Simulation summary

We ran GW (G0W0@LDA) on rhombohedral BaTiO3 and found that its theoretical smallest direct gap is 4.170 eV. Experiment gives BaTiO3 (P4mm) a smallest direct gap of 3.05 eV (298 K, optical absorption).
When w-AlN (sheared by +1.2% between the [0001] and [1-100] axes) is calculated with PBE (remark: without LO-TO splitting), the ω_max(Γ) is 708 cm^-1. Experimentally, AlN (F-43m) has a highest zone-centre phonon of 646 cm⁻¹ (film, infrared spectroscopic ellipsometry).
When BAlN2 (P3m1) is calculated with PBEsol, the theoretical smallest direct gap is 4.804 eV.
We ran MACE-MPA-0 (machine-learned potential) on MgZnHfSiO6 (R3) and found that its atomic volume is 10.3 Å^3/atom.
We ran r²SCAN on Sr2MnGaF9 (P21) and found that its net magnetization is 0.38 μB/atom.
We ran PBE on Sr2CuCl4I2 (I4/mmm) (at 1.5 GPa) and found that its theoretical VBM–CBM gap is 0.00 eV.
When Rb2K3Cl5 (C2/m) (+2% biaxial strain in the (001) plane) is calculated with SevenNet-0+D3(BJ) (machine-learned potential), the atomic volume is 28.8 Å^3/atom.
We ran PET-OMat-S (machine-learned potential) on Ni2NBr (P3m1) and found that its enthalpy of formation is 0.20 eV/atom.